Computed values

compound, symmetry, case, method, remark, result, measured
WAlO4, No. 12, -, DFT (r2SCAN), without LO-TO splitting, ω_max(Γ) 897 cm⁻¹, -
OsIn3, No. 136, -, DFT (PBEsol), -, calculated energy gap 0.36 eV, -
GaAl3As3Sb, R3m, -, r2SCAN-L, -, harmonic average of the effective mass of holes over crystal directions 0.204 mₑ, -
CaAgLaGa, No. 216, -, PBEsol+D3, -, E_f -0.48 eV per atom, -
V6B3C, No. 38, -, DFT (r2SCAN), -, E_f -0.75 eV per atom, -
MgAlGaSnAs4, No. 82, -, optB86b-vdW, -, E_f -0.33 eV per atom, -
La2AgCd3, No. 187, at 1.5 GPa, hybrid DFT (HSE06), -, DOS within ~0.2 eV of EF 0.574 states/eV per atom, -
Cs2CdSnI6, No. 225, -, PET-OMat-S (machine-learned potential), without LO-TO splitting, ω_max(Γ) 115 cm⁻¹, -
YPdAu4, No. 216, -, hybrid DFT (HSE06), -, bulk modulus K 131 GPa, -
PbTe, No. 194, -1.2% biaxial strain in the (11-20) plane, GFN1-xTB (tight binding), -, volume per atom 30.0 Å3/atom, "unstrained PbTe (Fm-3m): volume = 33.36 Å³/atom (120 K, diffraction)"
TaWSe3Te, No. 156, -, HSE06+D3(BJ), -, DOS within ~0.2 eV of EF 0.433 states/eV per atom, -
CdPtSn2O6, No. 65, -1.5% uniaxial strain along [001], rVV10, -, DOS within ~0.2 eV of EF 0.076 states/eV per atom, -
TiAuAl, F-43m, -, DFT (PBEsol), -, E_f -0.46 eV per atom, -
Hg2MgZn3S6, No. 8, +6.75% shear strain between [001] and [010], DFT (r2SCAN), -, lowest optical phonon frequency at Γ (imaginary shown as negative) 20.07 cm⁻¹, -
Y2Cu2GeSn, P-6m2, -, SevenNet-l3i5 (machine-learned potential), -, E_f -0.63 eV per atom, -
tetragonal scheelite BiVO4, I41/a, -3% biaxial strain in the (110) plane, r2SCAN+rVV10, -, total energy per atom referenced to zero strain 15.99 meV/atom; avg. in-plane stress (+ = tension) -6.728 GPa, -
Ni5SiAs, No. 123, -, BEEF-vdW, -, volume per atom 12.1 Å3/atom, -
Ca3N2, No. 164, -, TPSSh, -, calculated energy gap 2.36 eV, "Ca3N2 (α, anti-bixbyite, Ia-3): band gap = 1.55 eV"
Li3Zr3Pd2PtGa3, Imm2, -, PET-OMat-S+D3(BJ) (machine-learned potential), -, bulk modulus K 130 GPa, -
Cs2KCo3Se6, No. 12, -, PET-OMat-S (machine-learned potential), -, E_f -0.51 eV per atom, -
Al4N3As, No. 8, -, hybrid DFT (HSE06), -, volume per atom 13.0 Å3/atom, -
ordered Hf0.5Zr0.5Pt2Ni, No. 139, -, PBEsol+DMFT, -, calculated energy gap 0.00 eV, -
ordered Sn0.125Si0.875, No. 8, +1.6% biaxial strain in the (001) plane, B3PW91, -, calculated energy gap 1.25 eV, -
ZrFeIrIn, No. 216, -, hybrid DFT (HSE06), -, calculated energy gap 1.00 eV, -